According to PBEsol, Ba1 S3 Sr2 (Immm) has a volume of 28.4 Å³ per atom. At the PET-OMAD-S (machine-learned potential) level, Al2 Ga2 N3 Sb1 (Cm) shows a volume of 16.2 Å³ per atom. At the rev-vdW-DF2 level, ordered Mo0.25W0.75S1.75Te0.25 (P3m1) shows a volume of 18.8 Å³ per atom. At the r²SCAN level, Cs2 F6 Si1 (Fm-3m) shows a volume of 19.4 Å³ per atom. In the lab, Cs2 F6 Si1 (Fm-3m) shows a volume of 19.52 Å³/atom (diffraction).